Computed values

PbCd16Zn7Se16S8 [Pm, #6] / HSEsol / calculated band-gap energy: 1.5 eV
Rb4SiTe4 [P42/nmc] / HSE06 hybrid DFT / calculated band-gap energy: 2.5 eV
pyrochlore Bi2Sn2O7 [Fd-3m, #227] / G0W0 with spin-orbit coupling / calculated band-gap energy: 3.6 eV [experiment: Bi2Sn2O7 (phase not stated): optical gap 2.75 eV (Tauc plot, hydrothermal powder, UV-vis diffuse reflectance)]
Sr2PaO4 [Pbam, #55] / HSE06 hybrid DFT / calculated band-gap energy: 1.2 eV
K2HgSnSe4 [I-42m] / HSE06+D3 / calculated band-gap energy: 2.5 eV [experiment: K2HgSnSe4 (tetragonal): band gap 2.01 eV]
ReSeS [P-1] / r²SCAN+rVV10 / calculated band-gap energy: 1.3 eV [experiment: ReSeS (alloy, P-1): optical gap 1.39 eV (exciton peak in optical absorption)]
Mg2ZnTe3 [Cc, #9] / HSE06 hybrid DFT / calculated band-gap energy: 2.9 eV
La5Cu4As4O4Cl2 [I4/mmm, #139] / r2SCAN meta-GGA / calculated band-gap energy: 0.0 eV
Cs3(SH)S [P2_1/c, #14], start: r²SCAN / GW (G0W0 from r²SCAN) / calculated band-gap energy: 3.7 eV
NaRe2O6 [P4/mmm] / r2SCAN meta-GGA / calculated band-gap energy: 0.0 eV
InGa2Sb3 [Cc, #9] / HSE06 hybrid DFT / calculated band-gap energy: 0.7 eV
ZnBeSi2N4 [Pc, #7] / an optimally tuned hybrid with spin-orbit coupling / calculated band-gap energy: 6.7 eV